| Crystal | Symmetry | System | Method | Remark | Result | experiment |
|---|---|---|---|---|---|---|
| orthorhombic PtSi | Pnma | - | HSE06+D3 | - | formation energy -0.8 eV atom⁻¹ | formation enthalpy = -120 kJ/mol (298.15 K) |
| Sn₃CdCs₂Se₈ | P2₁2₁2₁ | - | rev-vdW-DF2 | - | volume 33 Å^3/atom | volume = 33.44 Å³/atom (293 K, diffraction) |
| red bronze Mo₃KO₉ | C2/m | - | SCAN | - | magnetic moment 0.0 μB per atom | - |
| Al₂Fe₃Si₄ | Cmcm | - | HSE06 | - | spin magnetic moment μS on the iron atom 0.00 μ_B | - |
| ZnB₁₂O₂₄H₁₀ | P2₁/c | - | PBE0 | - | theoretical smallest direct gap 8.66 eV | - |
| Tl₂Te₃ | Cc | - | vdW-DF2 | - | unit cell dimension a 12.535 angstrom; b 7.226 angstrom; unit cell dimension c 10.933 angstrom; β angle 121.85 deg | - |
| hexagonal VB₂ | - | - | r2SCAN0 | - | unit cell dimension a 2.972 angstrom; unit cell dimension c 2.962 angstrom | a = 2.998 Å |
| cubic CeO₂ | - | - | r²SCAN | - | low-frequency dielectric constant 28 | static permittivity = 26 (bulk) |
| CsCl-type CdTm | - | - | rVV10 | - | isotropic modulus of rigidity 27.0 GPa; polycrystalline elastic modulus E 70.8 GPa; isotropic Poisson's ratio 0.311; elastic stiffness constant C11 79.2 GPa; elastic stiffness constant C12 53.8 GPa; elastic stiffness constant C13 53.8 GPa | - |
| Na₂Zn₃Se₄O₁₂ | C2/c | - | HSEsol | - | formation energy -1.3 eV atom⁻¹ | - |
| K₂MgC₂O₆ | R3̄m | - | LAK | - | unit cell dimension a 5.143 angstrom; unit cell dimension c 17.130 angstrom | a = 5.155, c = 17.31 Å (298 K, synchrotron powder XRD) |
| rutile TiO₂ | - | - | vdW-DF-cx | - | isotropic modulus of rigidity 108 GPa; polycrystalline elastic modulus E 280 GPa; isotropic Poisson's ratio 0.293; elastic stiffness constant C11 270 GPa; elastic stiffness constant C12 198 GPa; elastic stiffness constant C13 159 GPa | shear modulus = 111 GPa (rutile), Young's modulus = 283 GPa (rutile, ceramic), Poisson's ratio = 0.28 (296 K, purity 99.6%, sample density 4.01 g/cm3), C11 = 270 GPa (rutile, single crystal), C12 = 176 GPa (rutile, single crystal, 293 K), C13 = 149 GPa (rutile, single crystal, 293 K) |
| MnBaF₄ | Cmc2₁ | - | MS2 | - | volume 16 Å^3/atom | volume = 15.93 Å³/atom (245 K, diffraction) |
| A15 Cr₃Si | - | - | r2SCAN+D3 | - | formation energy -0.2 eV atom⁻¹ | formation enthalpy = -33 kcal/mol, or -0.358 eV/atom (298 K) |
| orthorhombic Sb₂S₃ | - | - | r2SCAN+rVV10 | - | low-frequency dielectric constant 65 | static permittivity = 180 (stibnite, along c, 298 K, at 1 kHz) |
| A-type Ce₂O₃ | - | using the r2SCAN+U-optimized structure | r2SCANh | - | theoretical smallest direct gap 2.10 eV | band gap = 2.4 eV |
| δ-Er₂S₃ | - | - | AM05 | - | unit cell dimension a 10.005 angstrom; b 3.940 angstrom; unit cell dimension c 17.305 angstrom; β angle 98.66 deg | - |
| TiOCl | Pmmn | - | r2SCANh | - | spin magnetic moment μS on the titanium atom 0.67 μ_B | - |
| CsScSe₂O₆ | Pnma | geometry optimized with r2SCAN | G0W0@r2SCAN | - | theoretical electronic band gap 7.2 eV | optical gap = 5.2 eV (298 K, UV-vis diffuse reflectance) |
| SiP2O7 | Pa-3 | - | HSE06+D3 | - | ω_max(Γ) with LO-TO splitting 1392 cm-1 | - |
| TaYBa₂O₆ | Fm3̄m | - | r2SCAN+D4 | - | unit cell dimension a 8.444 angstrom | a = 8.435 Å (diffraction) |
| SnGaKSe₄ | I222 | - | optB86b-vdW | - | theoretical smallest direct gap 1.45 eV | SnGaKSe4 (γ, cubic, Pa-3): band gap = 2.1 eV |
| otavite (CdCO3) | R-3c | on the r2SCAN structure | AFQMC | in a supercell of 10 atoms, carried to the infinite crystal by the RPA | volume 11 Å^3/atom | volume = 11.39 Å³/atom (diffraction) |
| Au2HfAl | Fm-3m | - | PBEsol | - | volume 17 Å^3/atom | - |